* RuFeSi(100) (space group Cmcm), 3.8 Å film: HSE (remark: doubtful: it includes the strain energy of another functional's geometry) γ_surf 2.2 J m⁻²
* NiSnBi (space group R-3m), (11-20) surface, 4.2 Å film: HSE ionization potential 4.4 eV
* 1T-SnSe2 (space group P-3m1): SCAN calculated largest energy gap near the Fermi level 0.850 eV, calculated energy of the lowest unoccupied state relative to the highest occupied state 0.850 eV; vs experimental value: band gap 1.0 eV (1T layered hexagonal (trigonal), optical absorption)
* MgZr₂Mo (space group P4/mmm): GGA-PBEsol DOS within ~0.2 eV of E_F 0.935 states/eV per atom, Fermi-surface average of v_F 3.315 10⁵ m/s
* LaRhNiP₂(100) (space group P4/nmm), 12.2 Å film: r²SCAN DOS within ~0.2 eV of E_F 0.379 states/eV per atom
* La2Au3AgAl4 (space group P-4m2), neutral Au vacancy (5-fold site), 30-atom cell, from the pure elements: HSE (remark: doubtful: it includes the strain energy of another functional's geometry) defect formation energy 2.8 eV
* Cu₂HgGeS₂Se₂(110) (space group Fmm2), 14.0 Å film: LDA (remark: doubtful: it includes the strain energy of another functional's geometry) γ_surf 0.7 J m⁻²
* Ta₉Zn₂Pd₂₅ (space group Immm), middle pair: r²SCAN DOS within ~0.4 eV of E_F 0.409 states/eV per atom, defect–defect interaction energy (negative if attractive) 0.035 eV
* Pb₅SSe₂Te₂(100) (space group I4mm), 9.3 Å film: LDA CBM depth below vacuum 4.1 eV
* Sr₂CdTeO₆ (space group C2/m): HSE enthalpy of formation -2.0 eV/atom
* MgZrAu₆ (space group C2/m), neutral Au-on-Zr antisite defect (AuZr), 32-atom cell: TM DOS within ~0.4 eV of E_F 0.375 states/eV per atom
* Au₁₄AgAl (space group P4/mmm): vdW-DF DOS within ~0.4 eV of E_F 0.289 states/eV per atom
* Ba2SrAg (space group R3m), neutral Sr vacancy, 28-atom cell, from the pure elements: vdW-DF-cx (remark: doubtful: it includes the strain energy of another functional's geometry) defect formation energy 1.6 eV
* W2Mo8Cr (space group C2/m), (100) surface, 15.3 Å film: HSE calculated band-gap energy 0.0 eV
* LaVO₄(100) (space group P4/nbm), 8.6 Å film: GGA-PBEsol γ_surf 0.5 J m⁻²
* Hf₂Ge (space group I4/mcm), Ti replacing Hf (TiHf), 1 in 16: rev-vdW-DF2 DOS within ~0.4 eV of E_F 0.467 states/eV per atom
* Ba₄NiPt₇P₁₂ (space group P1̄): PET-OMat-S (machine-learned potential) mean atomic volume 23 Å^3/atom
* La4SnSe3 (space group I4/mmm), In substituting for Sn, 1 in 4: r²SCAN cell parameter a 6.244 Å, lattice constant c 12.50 Å, mean dopant-site bond length (CN = 6) 3.135 Å, change in cell volume per atom -0.081 %
* CuAg5As2S8 (space group C2): WC (remark: doubtful: it includes the strain energy of another functional's geometry) enthalpy of formation -0.1 eV/atom
* NiCu(001) (space group I4₁/amd), 15.7 Å film: HSE DOS within ~0.2 eV of E_F 0.185 states/eV per atom, spin polarization ratio near the Fermi energy -2.19 %, maximum atom-resolved spin moment 0.954 μ_B
* BaSbO₃ (space group C2/m): r²SCAN average distance between Sb and its 6 nearest neighbours 2.124 Å
* V₃SiC (space group Cmcm): PET-MAD-S 1.6 (machine-learned potential) enthalpy of formation -0.6 eV/atom
* Mn2Zn5Ga (space group Pbam), Hg substituting for Ga, 1 in 4: r²SCAN (remark: doubtful) substitutional energy 0.9 eV
* Ag3PO3 (space group R3c): AM05 (remark: doubtful: it includes the strain energy of another functional's geometry) enthalpy of formation -0.8 eV/atom
* Mn₂NiAl₃ (space group P4/mmm): GGA-PBEsol polycrystalline transverse sound velocity 3.917 km/s, Debye temperature (elastic) 560.9 K
* YFBr₂ (space group Immm), two-dimensional structure, 4 layers: HSEsol calculated lowest direct band-gap energy E_dir 4.988 eV
* PbNbF₆ (space group Fm3̄m), Bi replacing Nb (BiNb), 1 in 4: GGA-PBEsol DOS within ~0.4 eV of E_F 0.758 states/eV per atom
* Ba₂ScTaO₆ (space group Amm2), neutral Ta self-interstitial (Taᵢ), 30-atom cell: r²SCAN greatest distance moved by any host atom 2.880 Å
* V₄C₂PS (space group P6̄m2): GGA-PBEsol calculated band-gap energy 0.0 eV
* CoPt2Cu2 (space group R-3m), (10-11) surface, 9.2 Å film: MACE-MPA-0 (machine-learned potential) γ_surf 1.8 J m⁻²
* Pt₂Au(100) (space group I4/mmm), 7.0 Å film: HSE vacuum work function 4.9 eV
* SrCr₂P₂ (space group I4/mmm), La replacing Sr (LaSr), 1 in 5: SevenNet-0 (machine-learned potential) substitutional energy -0.5 eV